Calculated properties

NbMoS₄ in R3̄m (2/2 superlattice) was studied in rev-vdW-DF2, where its E_f equals -0.96 eV/atom.
half-Heusler TmPdSb was studied in PBEsol+SOC, where its calculated energy gap equals 0.00 eV. Measurements on it find a band gap of 0.09 eV (single crystal, Arrhenius fit of resistivity).